DFT results

Calculations on BeLi2Cl4 in I-42m with r2SCAN meta-GGA yield an electronic permittivity by r2SCAN of 2.44.

With HSE06 hybrid DFT, we obtain for antiperovskite BiCa3N in Pm-3m a calculated band gap of 1.05 eV.

Calculations on Cr8Tl4O25 in Cm with r²SCAN+U yield a largest atomic moment of 2.28 μB and a lead of parallel spins over the best other order of -2 meV per magnetic atom.

With r2SCAN meta-GGA, we obtain for Sn in I4_1/a a net magnetic moment of 0.00 μB per atom.

With r2SCAN meta-GGA, we obtain for Na2PdSe2 in Cmc21 a density of 4.58 g/cm³, an energy above competing phases of -38 meV/atom and a cohesive energy of 3.21 eV/atom.

With r2SCAN meta-GGA, we obtain for FeO5S in P4/n (remark: the magnetic order is undecided) a largest atomic moment of 2.85 μB, a magnetisation of 0.61 T, a size of the spin polarisation at Fermi level of 100 % and a lead of parallel spins over the best other order of -4 meV per magnetic atom.

With r2SCAN meta-GGA, we obtain for Sr2MgMoO6 in I4/m a formation energy of -2.90 eV per atom.

With PBE+U, we obtain for VLiPO4 in Cmcm a formation energy of -2.55 eV per atom.

Calculations on Al2CuMn in P4/mmm with r2SCAN meta-GGA yield a net magnetic moment of 0.00 μB per atom.

With DFT (PBE), we obtain for CaW7Ir2 in P4/mmm a volume of 17.1 Å³ per atom.

Calculations on scheelite DyLiF4 with r2SCAN meta-GGA (remark: 4f moments left out) yield a net magnetic moment of 0.00 μB per atom.

With r2SCAN meta-GGA, we obtain for ThFeN2 in P4/mmm (spin-unpolarized) a density of 10.53 g/cm³, a cohesive energy of 6.02 eV/atom and a states at Fermi level of 1.009 per eV per atom.

With r2SCAN meta-GGA, we obtain for BeCO3 in P4122 an electronic permittivity by r2SCAN of 2.40.

With r2SCAN meta-GGA, we obtain for Cd3Rh2Mg2Sc5 in F-43m (spin-unpolarized) a volume of 21.3 Å³ per atom.

With r2SCAN meta-GGA, we obtain for GaAlPoTe4 in I-4 an electronic permittivity by r2SCAN of 11.24.

Calculations on rucklidgeite (Bi2PbTe4) with HSE06 hybrid DFT yield a calculated band gap of 0.94 eV. When it is measured, the band gap is 0.23 eV (an indirect gap, at 17 K, by angle-resolved photoemission, on a single crystal).